Simulation summary

* orthorhombic InGaAlP3 (Imm2, no. 44), neutral antisite In on the Ga sublattice, supercell size: 30 atoms: PBE0@PBE calculated maximum bandgap in the neighbourhood of the Fermi energy 2.849 eV, calculated gap between the highest occupied and lowest unoccupied levels 2.849 eV
* GeO2, thin film exposing the (001) face, thickness ≈ 9 Å, Se substituted for the outermost O: optB88-vdW electron affinity 5.33 eV
* HfSeTe (P3m1), sheet, 1 layer: rev-vdW-DF2 (remark: doubtful) work function 5.01 eV
* MoSeTe (P-6m2), under +1% of biaxial strain in the (0001) plane: rev-vdW-DF2 calculated maximum bandgap in the neighbourhood of the Fermi energy 0.470 eV, calculated gap between the highest occupied and lowest unoccupied levels 0.470 eV
* Cd3HgSe2Te2 (P3m1), neutral Te vacancy (next to 1 Cd and 3 Hg), 32-atom cell: HSE06+D3(BJ) calculated maximum bandgap in the neighbourhood of the Fermi energy 0.656 eV, calculated gap between the highest occupied and lowest unoccupied levels 0.656 eV
* rock-salt PbTe: PBE a-axis length 6.554 Å, density 7.898 g/cm³, nearest-neighbor distance averaged over all atoms 3.277 Å, min. internuclear distance 3.277 Å [expt.: a = 6.463 Å (rocksalt, single crystal, 293 K, single-crystal x-ray diffraction), density = 8.16 g/cm³ (altaite, 293 K)]
* Hf3ZrO8 (I-42m): PBEsol density 9.541 g/cm³, nearest-neighbor distance averaged over all atoms 2.070 Å, a-axis length 5.052 Å, c-axis length 10.29 Å, mean interatomic distance between zirconium and its 4 nearest neighbouring atoms 2.062 Å
* (100) orthorhombic In3PAsSb surface (Imm2, no. 44), film 4.4 angstroms in thickness: PBEsol valence band maximum below the vacuum level 4.78 eV
* MnP-type NiSi (Pnma): AM05 electronic DOS in a window of about ±0.2 eV centered on the Fermi energy 0.263 states/eV per atom
* orthorhombic Nb2WCN2 (Amm2, no. 38), substitutional Bi impurity at the Nb site (next to 2 C and 4 N), 1 out of 10: PBEsol a-axis length 2.883 Å, unit-cell edge length b 2.952 Å, c-axis length 15.34 Å, ⟨d⟩ from the doped site to its 6 NNs 2.432 Å, per-atom volume change ΔV/V0 2.646 %
* cubic Li3Zn (Fm-3m, no. 225): PBE+D3(BJ) electronic DOS in a window of about ±0.4 eV centered on the Fermi energy 0.429 states/eV per atom
* C15 TaCo2 (Fd-3m), Zr substituting for Ta, 1 in 8: LDA (remark: doubtful: it includes the strain energy of another functional's geometry) energy of substitution -0.11 eV
* rhombohedral Hf4WC5 (R-3m, no. 166), substitutional Ti impurity at the Hf site (site 1 of 2), 1 out of 12: PBEsol energy of substitution 0.32 eV
* (110) cubic GaAs surface, film 6.1 angstroms in thickness: HSE06@PBE valence band maximum below the vacuum level 5.38 eV [expt.: ionisation energy = 5.56 eV ((110) face)]
* tetragonal CdSnHg2S4 (P4/mmm, no. 123): PBEsol atomic volume 20.9 Å³/atom
* In4AlGaAs3Sb3 (Cm): PBE+D3(BJ) calculated bandgap energy 0.00 eV